HSE06, on the structure from r2SCAN, of the electrons alone, at long wavelengths predicts that H2 Mg1 [P-3m1] has a HSE06 refractive index of 1.755 and a Δn (HSE06) of 0.216. Experimentally, H2 Mg1 (P42/mnm) has a refractive index of 1.95 (at 589 nm, middle principal value).
HSE06, on the structure from r2SCAN, of the electrons alone predicts that B1 Br2 In1 O3 Zn2 [R3] has a HSE06 refractive index of 1.761 and a Δn (HSE06) of 0.028.
HSE06, on the structure from r2SCAN, of the electrons alone, at long wavelengths gives ordered Na0.25Li0.75BF4 [P2/m] a HSE06 refractive index of 1.330 and a Δn (HSE06) of 0.002.
HSE06, on the structure from r2SCAN, of the electrons alone, at long wavelengths predicts that C1 N1 Na1 O1 [R3m] has a HSE06 refractive index of 1.455 and a Δn (HSE06) of 0.247. Experiment gives it a refractive index of 1.629 (powder, at 589 nm, along c, grain immersion).
HSE06, on the structure from r2SCAN, of the electrons alone, at long wavelengths predicts that Ba3 In2 N4 [C2/c] has a HSE06 refractive index of 2.552 and a Δn (HSE06) of 0.131.
HSE06, on the structure from r2SCAN+rVV10, of the electrons alone, at long wavelengths predicts that B2 F7 Rb1 [C2] has a HSE06 refractive index of 1.306 and a Δn (HSE06) of 0.015.
HSE06, on the structure from r2SCAN+rVV10, of the electrons alone, at long wavelengths gives Na3 O4 P1 [Pmn21] a HSE06 refractive index of 1.457 and a Δn (HSE06) of 0.005. As measured, Na3 O4 P1 (P-421c) has a refractive index of 1.493 (at 589 nm, least principal value).
HSE06, on the structure from r2SCAN, of the electrons alone, at long wavelengths gives α-BaAlF5 a HSE06 refractive index of 1.471 and a Δn (HSE06) of 0.014.
HSE06, on the structure from r2SCAN+rVV10, of the electrons alone, at long wavelengths gives Na2 O4 S1 [P-3m1] a HSE06 refractive index of 1.491 and a Δn (HSE06) of 0.008. In the lab, Na2 O4 S1 (orthorhombic, Fddd) shows a refractive index of 1.484. In the lab, Na2 O4 S1 (thenardite, Fddd) shows a size of the birefringence of 0.013.
HSE06, on the structure from r2SCAN+rVV10, of the electrons alone, at long wavelengths predicts that BeF2 [P63mc] has a HSE06 refractive index of 1.240 and a Δn (HSE06) of 0.008. Measurements on BeF2 (phase not stated) find a refractive index of 1.33 (at 590 nm).
HSE06, on the structure from r2SCAN, of the electrons alone, at long wavelengths predicts that Be1 F6 Hf1 [C2/c] has a HSE06 refractive index of 1.422 and a Δn (HSE06) of 0.040.
HSE06, on the structure from r2SCAN+rVV10, of the electrons alone, at long wavelengths gives B2O3 [C2] a HSE06 refractive index of 1.478 and a Δn (HSE06) of 0.087. When B2O3 (amorphous) is measured, the refractive index is 1.458 (glass, water possibly not fully removed). When B2O3 (hexagonal, P3121) is measured, the size of the birefringence is 0.033.
HSE06, on the structure from r2SCAN, of the electrons alone, at long wavelengths gives B2 O6 Pb3 [R-3c] a HSE06 refractive index of 2.124 and a Δn (HSE06) of 0.241.
HSE06, on the structure from r2SCAN+rVV10, of the electrons alone, at long wavelengths gives K1 Sb1 Te2 [R-3m] a HSE06 refractive index of 3.422 and a Δn (HSE06) of 1.411.
HSE06, on the structure from r2SCAN+rVV10, of the electrons alone, at long wavelengths predicts that Li2 O5 Si2 [Ccc2] has a HSE06 refractive index of 1.541 and a Δn (HSE06) of 0.013. Experimentally, it has a refractive index of 1.558 (low-temperature form, at 589 nm, greatest principal value).
HSE06, on the structure from r2SCAN, of the electrons alone, at long wavelengths predicts that F7 Lu1 Zr1 [P21] has a HSE06 refractive index of 1.475 and a Δn (HSE06) of 0.012.
HSE06, on the structure from r2SCAN, of the electrons alone, at long wavelengths predicts that PdPtS2 [Pmmm] has a HSE06 refractive index of 3.316 and a Δn (HSE06) of 0.779.
HSE06, on the structure from r2SCAN, of the electrons alone, at long wavelengths gives K2Ti6O13 [C2/m] a HSE06 refractive index of 1.920 and a Δn (HSE06) of 0.342.